First-principles data

- Sn3N4 in P31c: PET-OMat-S (machine-learned potential) C44 45.65 GPa
- ordered Cd0.25Zn0.75S in P3m1, no. 156: Stillinger-Weber (force field) C44 25.83 GPa
- copper in Fm-3m, no. 225: r2SCAN C44 91.86 GPa, ν (Hill average) 0.343, polycrystalline P-wave velocity 5.105 km s⁻¹, vt (polycrystal) 2.496 km s⁻¹, elastic-constant Debye temperature TD 370.1 K [experiment: C44 = 75 GPa (single crystal, 300 K), Poisson's ratio = 0.35 (fcc), longitudinal speed of sound = 5.01 km/s (298 K), transverse speed of sound = 2.26 km/s (293 K, isotropic solid), Debye temperature = 315 K (fcc, mean value)]
- GaIn2PAs2 in P3m1, no. 156: PBE C44 26.70 GPa, ν (Hill average) 0.270, HV (empirical estimate) 4.432 GPa, polycrystalline P-wave velocity 4.323 km s⁻¹, vt (polycrystal) 2.426 km s⁻¹, elastic-constant Debye temperature TD 269.1 K
- CuNaI2 in P4/mmm, no. 123: PET-MAD-S 1.6 (machine-learned potential) C44 13.46 GPa
- Ni2Fe in I4/mmm, no. 139: SevenNet-0 (machine-learned potential) C44 59.54 GPa, ν (Hill average) 0.338, polycrystalline P-wave velocity 4.509 km s⁻¹, vt (polycrystal) 2.233 km s⁻¹, elastic-constant Debye temperature TD 338.4 K
- 3C-silver: PBE C44 41.55 GPa, ν (Hill average) 0.363, polycrystalline P-wave velocity 3.565 km s⁻¹, vt (polycrystal) 1.655 km s⁻¹, elastic-constant Debye temperature TD 212.4 K [experiment: C44 = 46 GPa (fcc, single crystal), Poisson's ratio = 0.367 (fcc), longitudinal speed of sound = 3.65 km/s (isotropic), transverse speed of sound = 1.59 km/s (polycrystal, 293 K), Debye temperature = 220 K (approximate value)]
- PbSn2SeTe2 in P3m1, no. 156: PBEsol C44 49.76 GPa, ν (Hill average) 0.244, polycrystalline P-wave velocity 3.533 km s⁻¹, vt (polycrystal) 2.057 km s⁻¹, elastic-constant Debye temperature TD 218.6 K
- B2 TiRu in Pm-3m: PBE C44 87.70 GPa, ν (Hill average) 0.283, polycrystalline P-wave velocity 6.523 km s⁻¹, vt (polycrystal) 3.587 km s⁻¹, elastic-constant Debye temperature TD 486.9 K
- Ge2Si in P3m1: PET-OMat-S (machine-learned potential) C44 43.86 GPa
- CdHgCa4Li2 in R-3m, no. 166: PET-MAD-S 1.6 (machine-learned potential) C44 15.05 GPa
- gold in Fm-3m, no. 225: r2SCAN C44 26.03 GPa, ν (Hill average) 0.443, polycrystalline P-wave velocity 3.103 km s⁻¹, vt (polycrystal) 0.993 km s⁻¹, elastic-constant Debye temperature TD 129.4 K [experiment: C44 = 42 GPa (fcc), Poisson's ratio = 0.42 (hard drawn), longitudinal speed of sound = 3240 m/s (293 K, hard drawn), transverse speed of sound = 1200 m/s (293 K, hard-drawn), Debye temperature = 175 K (Bloch-Grüneisen fit to resistivity)]
- tin in I4/mmm, no. 139: PBEsol (remark: doubtful) C44 18.13 GPa, ν (Hill average) 0.312, HV (empirical estimate) 2.523 GPa, polycrystalline P-wave velocity 3.410 km s⁻¹, vt (polycrystal) 1.784 km s⁻¹, elastic-constant Debye temperature TD 177.4 K [experiment: Sn (I41/amd): Poisson's ratio = 0.36, longitudinal speed of sound = 3.32 km/s (polycrystal, 295 K), transverse speed of sound = 1600 m/s (298 K, approximate typical value); Sn (bct, I41/amd): Vickers hardness = 5 kgf/mm² (annealed); Sn (white, I41/amd): Debye temperature = 195 K (calorimetric, low-temperature limit)]
- Hf3Sn3N8 in R-3m: PET-OMAD-S (machine-learned potential) C44 62.32 GPa, ν (Hill average) 0.307, polycrystalline P-wave velocity 5.809 km s⁻¹, vt (polycrystal) 3.067 km s⁻¹, elastic-constant Debye temperature TD 432.4 K
- Mg5ZnSe6 in R3: SevenNet-l3i5 (machine-learned potential) C44 15.75 GPa
- Zn6S3Se2Te in P3m1, no. 156: MACE-MPA-0 (machine-learned potential) C44 21.25 GPa, ν (Hill average) 0.307, polycrystalline P-wave velocity 4.388 km s⁻¹, vt (polycrystal) 2.316 km s⁻¹, elastic-constant Debye temperature TD 271.8 K